Calculations on InAgNi in Imma with DFT (r2SCAN) yield a volume per atom of 18 Å^3/atom. With AM05, we obtain for GaAuMg2Se4 in I-42m (at 2 GPa) a volume per atom of 25 Å^3/atom. As measured, Cu2O (Pn-3m) has a volume of 12.97 Å³/atom (diffraction). With MS0, we obtain for Cu2O in Pn-3m a volume per atom of 13 Å^3/atom. With DFT-PBEsol, we obtain for Sc2S3 in C2/m a volume per atom of 20 Å^3/atom.